Calculated properties

Crystal & Space group & System & Theory & Remark & Result & measured \\
\hline
Sc6Se3Te2O & C2/m & - & HSE06 & - & heat of formation -1.67 eV atom⁻¹ & - \\
Cd5ZnSe4Te2 & Cm & - & PET-MAD-S 1.6+D3(BJ) (machine-learned potential) & - & Voigt–Reuss–Hill shear modulus 15.20 GPa; VRH Young's modulus 41.21 GPa; Poisson's ratio (Voigt–Reuss–Hill average) 0.355; longitudinal wave speed cL in a polycrystal 3.455 km/s; polycrystalline shear wave velocity 1.638 km/s; Debye temperature (elastic) 178.0 K & - \\
NbCu4 & I4/m & - & LDA & - & lowest Γ-point phonon frequency excluding acoustic modes (imaginary reported as negative) 145.1 cm-1 & - \\
Ru3Zn2Si & P2/m & - & mBEEF & - & DOS near EF (about ±0.4 eV) 0.881 states/eV per atom & - \\
ZrSe2 & Pnma & - & SevenNet-l3i5 (machine-learned potential) & without LO-TO splitting & highest phonon wavenumber at q = 0 (without LO–TO splitting) 239 cm-1 & - \\
SrAg2Se2 & P-3m1 & - & N12 & doubtful & static dielectric constant ε0 18.2 & - \\
BaAgSeF & P4/nmm & +1% uniaxial strain along [100] & PET-OMAD-S+D3(BJ) (machine-learned potential) & - & V/N 20.7 Å^3/atom & - \\
NbW2Mo5 & I4/mmm & - & PET-OMAD-S (machine-learned potential) & - & lowest Γ-point phonon frequency excluding acoustic modes (imaginary reported as negative) 136.2 cm-1 & - \\
Si5C3Sn2 & Imm2 & - & SevenNet-l3i5 (machine-learned potential) & - & Debye temperature (elastic) 348.6 K & - \\
HfTi3Sn2C6 & P3m1 & - & PBEsol & - & bulk modulus 156 GPa & - \\
Cu2ScInS3Te & P1 & - & r2SCAN+SOC & - & conduction-band effective mass 0.34 m0 & - \\
potassium dichloroargentate & C2/m & - & HLE16 & - & direction-averaged optical dielectric constant 1.914; directionally averaged long-wavelength refractive index 1.383 & - \\
Ir2RhAl3 & Cmmm & under biaxial strain of -2% in the (001) plane & MACE-MPA-0 (machine-learned potential) & - & lowest Γ-point phonon frequency excluding acoustic modes (imaginary reported as negative) 105.0 cm-1 & - \\
TiCu2Al & F-43m & - & r2SCAN & - & DOS near EF (about ±0.2 eV) 0.545 states/eV per atom; average band velocity magnitude at EF 3.545 10⁵ m/s; isotropically averaged Drude plasma energy 4.128 eV; mean ρ0 × λ over crystal directions 11.55 10⁻¹⁶ Ω m² & - \\
ZnScGaSeS2Te & P1 & - & r2SCAN & - & computed E_gap 2.07 eV & - \\
CaLa2VO6 & R-3 & - & PET-OMat-S (machine-learned potential) & - & lowest Γ-point phonon frequency excluding acoustic modes (imaginary reported as negative) 39.58 cm-1 & - \\
Mg2EuAs2 & P-3m1 & under biaxial strain of -0.5% in the (0001) plane & HSE06 & - & V/N 24.5 Å^3/atom & - \\
Mg2Pt4Ag2B & I4/mmm & - & vdW-DF2 & - & heat of formation -0.49 eV atom⁻¹ & - \\
CaLaSi2 & Cmcm & - & PET-OMAD-S (machine-learned potential) & without LO-TO splitting & highest phonon wavenumber at q = 0 (without LO–TO splitting) 346 cm-1 & - \\
LaTiBN & P4/nmm & in the unit cell of LaRuBN & LDA & - & DOS near EF (about ±0.2 eV) 0.956 states/eV per atom & - \\
Ca3SnSe4 & Pm-3m & - & BEEF-vdW & - & conduction-band effective mass 0.10 m0 & - \\
ScAlPAs & P3m1 & - & EV93 & - & computed E_gap 1.74 eV & - \\
BaCa2O3 & Immm & on the lattice of BaSr2O3 & HSE06 & - & average nearest-neighbor distance 2.498 Å; mean bond length between the Ca site and its 6 nearest neighbours 2.593 Å & - \\
MgNaN & Ama2 & - & revTPSS & - & DOS near EF (about ±0.2 eV) 0.243 states/eV per atom & - \\
sodium zinc arsenate & I-4 & ε_[100] = +1%, uniaxial & r2SCAN & - & static dielectric constant ε0 7.0 & - \\
Co3SiAl2 & P4/mmm & - & r2SCAN & - & V/N 11.0 Å^3/atom & - \\
Mg2PbGeAs4 & I-4 & - & r2SCAN & without LO-TO splitting & highest phonon wavenumber at q = 0 (without LO–TO splitting) 303 cm-1 & - \\
TiAuAl & P-6m2 & - & rev-vdW-DF2 & - & heat of formation -0.50 eV atom⁻¹ & - \\
CaHgAsCl & R-3m & - & PET-OMAD-S+D3(BJ) (machine-learned potential) & - & Voigt–Reuss–Hill shear modulus 17.70 GPa; VRH Young's modulus 47.54 GPa; elastic stiffness constant C11 91.72 GPa; elastic stiffness constant C12 50.46 GPa; elastic stiffness constant C13 34.55 GPa; elastic stiffness constant C33 55.41 GPa & - \\
Mn2CuMoO6 & R3 & - & HSE06 & doubtful & net magnetization 0.70 μ_B/atom & - \\
Ba3BeN2Se & P4/mmm & - & HSE06 & - & lowest Γ-point phonon frequency excluding acoustic modes (imaginary reported as negative) -124.0 cm-1 & - \\
Sr3Sc2Ag2O5Se2 & I4/mmm & - & HSE06 & - & computed minimum vertical band gap 2.316 eV & band gap = 2.4 eV (polycrystal, 295 K, diffuse reflectance) \\